Calculations on Hg2Pb2AsP2Sb (C2) with r²SCAN+rVV10 yield a formation energy from the elements of 0.17 eV per atom. With optB86b-vdW, we obtain for HfAuCu (P4/nmm) a formation energy from the elements of -0.35 eV per atom. With HSE06 hybrid DFT, we obtain for LaYO4 (Cm) (on the lattice of LuYO4) a calculated band gap E_g of 5.58 eV. With DFT (PBEsol), we obtain for Br2PSbSr4 (No. 119) a volume of 32.8 Å³ per atom. Calculations on the cesium lithium mercury telluride CsLiHgTe2 (No. 119) with rSCAN yield a formation energy from the elements of -0.91 eV per atom. With rMS-RPBEl, we obtain for tetragonal perovskite strontium hafnium oxide (+1% (001) biaxial strain) a volume of 14.1 Å³ per atom. With HSE06 hybrid DFT, we obtain for Cd2SnGeN4 (I-4) (on the lattice of Zn2SnGeN4) a lowest zone-center optical phonon frequency (negative if imaginary) of 94.80 cm-1. With r2SCAN meta-GGA, we obtain for the sodium copper aluminum selenide NaCuAl2Se4 (No. 82) (remark: without LO-TO splitting) an ω_max(Γ) of 365 cm-1. With PET-OMat-S (machine-learned potential), we obtain for Mg2CdHgZn2Te6 (P2) a maximum phonon frequency at Γ (simulation cell) of 253.9 cm-1 and a mixing energy relative to MgCdZnTe3 and MgHgZnTe3 in the P2 structure of 0.267 meV atom⁻¹. Calculations on CdP4STl4 (No. 160) with HISS yield a volume of 26.3 Å³ per atom. Calculations on La2O4SeTeY2 (No. 38) (-2% (001) biaxial strain) with r2SCAN meta-GGA yield a calculated direct band gap of 2.726 eV. Calculations on CdLu3N (Pm-3m) with DFT (PBEsol) yield a DOS within ~0.2 eV of E_F of 0.843 states/eV per atom, a G_Hill of 72.04 GPa, an E_VRH of 173.8 GPa, a single-crystal elastic constant C11 of 195.7 GPa, a single-crystal elastic constant C12 of 50.23 GPa and a single-crystal elastic constant C44 of 71.58 GPa. Calculations on HgCdS2 (Cm) (on the lattice of HgZnS2) with r2SCAN meta-GGA yield an avg. NN distance r_NN of 2.432 Å and a ⟨d_NN⟩ (Cd site, 4-fold coordination) of 2.475 Å. Calculations on NbIr3 intermetallic (No. 194) with DFT-LDA yield a DOS within ~0.2 eV of E_F of 0.364 states/eV per atom. With r2SCAN meta-GGA, we obtain for the barium strontium calcium selenide BaSr2CaSe4 (No. 10) (-3% uniaxial strain parallel to [100]) a lowest zone-center optical phonon frequency (negative if imaginary) of 62.96 cm-1. Calculations on Ti3ZnAl3Si2 (P-62m) with DFT (PBEsol) yield a single-crystal elastic constant C33 of 163.6 GPa, a single-crystal elastic constant C44 of 93.07 GPa, an isotropic Poisson ratio (VRH) of 0.279, a speed of sound (longitudinal, polycrystalline) of 7.120 km/s, a polycrystalline shear wave velocity of 3.943 km/s and a Debye temperature from elastic wave velocities of 532.8 K. With HLE16, we obtain for the sodium platinum iodide Na2PtI6 (No. 148) a reciprocal of the direction-averaged inverse hole effective mass of 0.944 m_0. Calculations on ordered Mg0.5Zn0.5O (No. 123) (-0.5% uniaxial strain parallel to [110]) with evGW0@r²SCAN yield a calculated direct band gap of 5.357 eV. Measurements on Mg0.5Zn0.5O (alloy, P63mc) find a band gap of 4.5 eV (film). With optB88-vdW, we obtain for CaKRbSe4Zn2 (No. 8) (remark: doubtful: it includes the strain energy of another functional's geometry) a formation energy from the elements of -1.25 eV per atom. With DFT-LDA, we obtain for WCu intermetallic (No. 123) a DOS within ~0.2 eV of E_F of 0.754 states/eV per atom, a mean magnitude of the group velocity on the Fermi surface of 5.415 10⁵ m/s, a polarization-averaged intraband plasma energy of 7.648 eV, an in-plane Drude plasma frequency of 8.559 eV, a Drude plasma energy ħω_p along the c axis of 5.384 eV and a ρ_0λ averaged over transport directions of 5.924 10⁻¹⁶ Ω m². Calculations on Rb2PdCl3Br (Amm2) with PET-MAD-S 1.6+D3(BJ) (machine-learned potential) yield a volume of 32.3 Å³ per atom. Calculations on BaSr2TiSn2O9 (P3m1) with rigid-ion Morse (force field) yield a Debye temperature from elastic wave velocities of 535.2 K. Calculations on ordered AlP0.2Sb0.8 (No. 160) with r2SCAN meta-GGA yield a volume of 27.6 Å³ per atom. With HSE06 hybrid DFT, we obtain for V2In intermetallic (No. 139) (-1.5% uniaxial strain parallel to [001]) a DOS within ~0.2 eV of E_F of 0.438 states/eV per atom, a mean magnitude of the group velocity on the Fermi surface of 5.447 10⁵ m/s, a strain energy per atom of 2.006 meV atom⁻¹ and a σ (uniaxial, tension positive) of -2.769 GPa.